First-principles data

InAl2Bi3 [P3m1, #156] was studied in BLYP+D3 (remark: doubtful: the k-mesh, or the interpolation on it, may be too coarse), where its shear modulus (VRH average) equals 16.44 GPa, its polycrystalline Young's modulus (Hill) equals 43.15 GPa, its stiffness matrix element C11 equals 60.72 GPa, its stiffness matrix element C12 equals 33.67 GPa, its Voigt-Reuss-Hill Poisson ratio ν_VRH equals 0.312 and its polycrystalline P-wave velocity equals 3.139 km s⁻¹.
Bi4PO4Cl [C2/m] was studied in PBEsol, where its shear modulus (VRH average) equals 33.83 GPa and its polycrystalline Young's modulus (Hill) equals 87.07 GPa.
Within optB88-vdW, SnPtS4 [P-3m1, #164] is found to have a shear modulus (VRH average) of 27.14 GPa, a polycrystalline Young's modulus (Hill) of 67.64 GPa, a stiffness matrix element C11 of 155.7 GPa, a stiffness matrix element C12 of 43.88 GPa and a stiffness matrix element C13 of 22.42 GPa.
zinc blende germanium carbide was studied in MACE-MPA-0 (machine-learned potential), where its shear modulus (VRH average) equals 114.8 GPa, its polycrystalline Young's modulus (Hill) equals 284.3 GPa, its stiffness matrix element C11 equals 281.3 GPa, its stiffness matrix element C12 equals 130.8 GPa, its stiffness matrix element C44 equals 152.4 GPa and its Voigt-Reuss-Hill Poisson ratio ν_VRH equals 0.238.
CuFe2O4 [Fd-3m] was studied in PET-OMat-S (machine-learned potential), where its shear modulus (VRH average) equals 57.11 GPa, its polycrystalline Young's modulus (Hill) equals 153.2 GPa, its stiffness matrix element C11 equals 211.7 GPa, its stiffness matrix element C12 equals 134.8 GPa, its stiffness matrix element C44 equals 74.45 GPa and its Voigt-Reuss-Hill Poisson ratio ν_VRH equals 0.341. When CuFe2O4 (phase not stated) is measured, the Young's modulus is 150 GPa (298 K, approximate).
Within PET-OMAD-S (machine-learned potential), Ta2Nb3P5 [Amm2, #38] is found to have a shear modulus (VRH average) of 105.1 GPa and a polycrystalline Young's modulus (Hill) of 264.7 GPa.
beta-MgPd3 [Pm-3m, #221] was studied in PET-OMat-S (machine-learned potential), where its shear modulus (VRH average) equals 30.36 GPa, its polycrystalline Young's modulus (Hill) equals 84.34 GPa, its stiffness matrix element C11 equals 139.0 GPa, its stiffness matrix element C12 equals 120.3 GPa and its stiffness matrix element C44 equals 62.99 GPa.
Ti3W3C5 [Cm, #8] was studied in PET-OMat-S (machine-learned potential), where its shear modulus (VRH average) equals 144.6 GPa and its polycrystalline Young's modulus (Hill) equals 356.4 GPa.
Within MACE-MPA-0 (machine-learned potential), Zr2Si3O10 [C2, #5] is found to have a shear modulus (VRH average) of 14.90 GPa, a polycrystalline Young's modulus (Hill) of 40.46 GPa, a Voigt-Reuss-Hill Poisson ratio ν_VRH of 0.357, a polycrystalline P-wave velocity of 6.328 km s⁻¹, a transverse acoustic velocity vT in polycrystalline form of 2.980 km s⁻¹ and a θD from elastic constants of 328.3 K.
In2GaAlS6 [P-6m2, #187] was studied in MACE-MPA-0 (machine-learned potential), where its shear modulus (VRH average) equals 30.60 GPa, its polycrystalline Young's modulus (Hill) equals 81.64 GPa, its stiffness matrix element C11 equals 119.6 GPa, its stiffness matrix element C12 equals 80.50 GPa, its stiffness matrix element C13 equals 47.06 GPa and its stiffness matrix element C33 equals 149.8 GPa.
Within PBE, Ga2AlAs2Sb [I-4m2, #119] is found to have a shear modulus (VRH average) of 35.42 GPa, a polycrystalline Young's modulus (Hill) of 87.96 GPa, a stiffness matrix element C11 of 111.5 GPa, a stiffness matrix element C12 of 19.68 GPa, a stiffness matrix element C13 of 39.97 GPa and a stiffness matrix element C33 of 88.54 GPa.
rutile hafnium oxide [P42/mnm, #136] was studied in SevenNet-0 (machine-learned potential), where its shear modulus (VRH average) equals 93.65 GPa, its polycrystalline Young's modulus (Hill) equals 242.1 GPa, its stiffness matrix element C11 equals 245.7 GPa, its stiffness matrix element C12 equals 164.2 GPa, its stiffness matrix element C13 equals 137.5 GPa and its stiffness matrix element C33 equals 408.3 GPa. In experiments on HfO2 (P21/c), the shear modulus is 109.2 GPa (powder, sonic resonance at room temperature). In experiments on HfO2 (phase not stated), the Young's modulus is 220 GPa.
Within PET-OMat-S (machine-learned potential), K2InCoF6 [Fm-3m, #225] is found to have a shear modulus (VRH average) of 22.24 GPa, a polycrystalline Young's modulus (Hill) of 58.99 GPa, a stiffness matrix element C11 of 107.3 GPa, a stiffness matrix element C12 of 31.17 GPa, a stiffness matrix element C44 of 15.27 GPa and a Voigt-Reuss-Hill Poisson ratio ν_VRH of 0.326.
Within PET-MAD-S 1.6 (machine-learned potential), Ga3InSb4 [P3m1, #156] is found to have a shear modulus (VRH average) of 26.98 GPa, a polycrystalline Young's modulus (Hill) of 67.77 GPa, a stiffness matrix element C11 of 85.25 GPa, a stiffness matrix element C12 of 29.80 GPa, a stiffness matrix element C13 of 21.39 GPa and a stiffness matrix element C33 of 100.8 GPa.
Within PBEsol, AgNaO [P4/mmm, #123] is found to have a shear modulus (VRH average) of 33.82 GPa, a polycrystalline Young's modulus (Hill) of 85.61 GPa, a stiffness matrix element C11 of 75.77 GPa, a stiffness matrix element C12 of 30.52 GPa, a stiffness matrix element C13 of 27.96 GPa and a stiffness matrix element C33 of 311.9 GPa.
Within PET-OMAD-S (machine-learned potential), Li2SnWO6 [P4/m, #83] is found to have a shear modulus (VRH average) of 81.79 GPa, a polycrystalline Young's modulus (Hill) of 206.3 GPa, a stiffness matrix element C11 of 215.1 GPa, a stiffness matrix element C12 of 111.5 GPa, a stiffness matrix element C13 of 57.63 GPa and a stiffness matrix element C33 of 442.1 GPa.